DFT results

With SevenNet-l3i5 (machine-learned potential), we obtain for a neutral As interstitial in In6AlAs7 (I-4m2) (28-atom cell, from the pure elements) an E_form of 2.10 eV.

Calculations on a neutral oxygen vacancy in CdO (Fm3̄m, #225) (32-atom cell, Cd-rich) with DFT (LDA) (remark: doubtful) yield an E_form of 0.68 eV.

Calculations on a neutral carbon vacancy (site 2 of 2) in Nb₄CP₃ (P3m1, #156) (48-atom cell, from the pure elements) with MACE-MPA-0 (machine-learned potential) yield an E_form of 1.01 eV.

With DFT-PBEsol, we obtain for neutral antisite zirconium on the niobium sublattice in ZrNbO₄ (P4̄m2, #115) (24-atom cell, from the pure elements) an E_form of -3.30 eV.

With DFT-PBE, we obtain for a neutral germanium vacancy in pyrite-type GeO₂ (24-atom cell, O-rich) an E_form of 5.01 eV.

With DFT-PBEsol, we obtain for a neutral nitrogen vacancy (site 3 of 3) in ordered Ta₀.₁₂₅Nb₀.₈₇₅N (Fmm2, #42) (32-atom cell, from the pure elements) an E_form of 4.86 eV.

Calculations on a neutral boron vacancy in SrAl₂B₂O₇ (R32, #155) (36-atom cell, from the pure elements) with MACE-MPA-0 (machine-learned potential) yield an E_form of 10.13 eV.

Calculations on a neutral selenium self-interstitial in TaMoSe₃Te (P3m1, #156) (24-atom cell, from the pure elements) with r2SCAN+rVV10 (remark: doubtful: it includes the strain energy of another functional's geometry) yield an E_form of 1.88 eV.

Calculations on neutral antisite tantalum on the niobium sublattice in TaNbWC₃ (I4mm, #107) (30-atom cell, from the pure elements) with MACE-MPA-0 (machine-learned potential) yield an E_form of -0.19 eV.

Calculations on neutral antisite bismuth on the germanium sublattice in GeBiSbS₄ (R3m, #160) (28-atom cell, from the pure elements) with rev-vdW-DF2 yield an E_form of 0.01 eV.

With DFT-r2SCAN, we obtain for a neutral lattice vacancy in face-centered cubic Pd (27-atom cell, from the pure elements) (remark: doubtful: it includes the strain energy of another functional's geometry) an E_form of 1.11 eV. In the lab, Pd (Fm-3m) shows a vacancy formation energy of 1.85 eV (by positron annihilation).

With DFT-r2SCAN, we obtain for a neutral tellurium vacancy (site 3 of 3) in alpha-GaTe (36-atom cell, Ga-rich) (remark: doubtful: it includes the strain energy of another functional's geometry) an E_form of 1.72 eV.

Calculations on neutral antisite niobium on the titanium sublattice (11-fold site) in Ti₅Nb (P6/mmm, #191) (36-atom cell, Ti-rich) with DFT-r2SCAN yield an E_form of -0.05 eV.

Calculations on a neutral S vacancy in TaSnS2 (P63/mmc) (32-atom cell, from the pure elements) with PW91 (remark: doubtful: it includes the strain energy of another functional's geometry) yield an E_form of 3.32 eV.

With DFT-PBE, we obtain for a neutral O vacancy (site 6 of 7) in Mg2Zn5O7 (R3m) (42-atom cell, from the pure elements) an E_form of 4.20 eV.

With DFT-PBE, we obtain for a neutral niobium vacancy in ordered Ta₀.₅Nb₀.₅C (P3m1, #156) (36-atom cell, from the pure elements) an E_form of 5.04 eV.

With PET-OMat-S (machine-learned potential), we obtain for neutral antisite gallium on the phosphorus sublattice (site 3 of 4) in ordered Ga₀.₆Al₀.₄P₀.₈As₀.₂ (Cm, #8) (30-atom cell, from the pure elements) an E_form of 3.14 eV.

Calculations on a neutral tantalum vacancy in VTaSe₄ (P6̄m2, #187) (24-atom cell, from the pure elements) with PET-OMat-S (machine-learned potential) (remark: doubtful: it includes the strain energy of another functional's geometry) yield an E_form of 4.03 eV.

Calculations on neutral antisite zirconium on the titanium sublattice in Pb₃ZrTi₂O₉ (Cmm2, #35) (30-atom cell, from the pure elements) with MACE-MPA-0+D3(BJ) (machine-learned potential) yield an E_form of -0.40 eV.

Calculations on a neutral germanium vacancy in SrCaGe (Pnma, #62) (24-atom cell, from the pure elements) with DFT-PBE yield an E_form of 2.96 eV.

With MACE-MPA-0 (machine-learned potential), we obtain for a neutral selenium vacancy in wurtzite CdSe (P6₃mc, #186) (36-atom cell, Cd-rich) an E_form of 1.42 eV.

With DFT-PBE, we obtain for a neutral sulfur vacancy in polydymite (Ni₃S₄) (28-atom cell, S-rich) an E_form of 1.07 eV.

Calculations on a neutral Zr vacancy in ZrTe2 (P-3m1) (27-atom cell, Zr-rich) with DFT-PBEsol (remark: doubtful: it includes the strain energy of another functional's geometry) yield an E_form of 4.46 eV.

With DFT-r2SCAN, we obtain for a neutral oxygen vacancy (next to 1 Ga and 2 Ge) in Ga₂Al₂GeO₈ (C2/m, #12) (26-atom cell, from the pure elements) (remark: doubtful: it includes the strain energy of another functional's geometry) an E_form of 4.59 eV.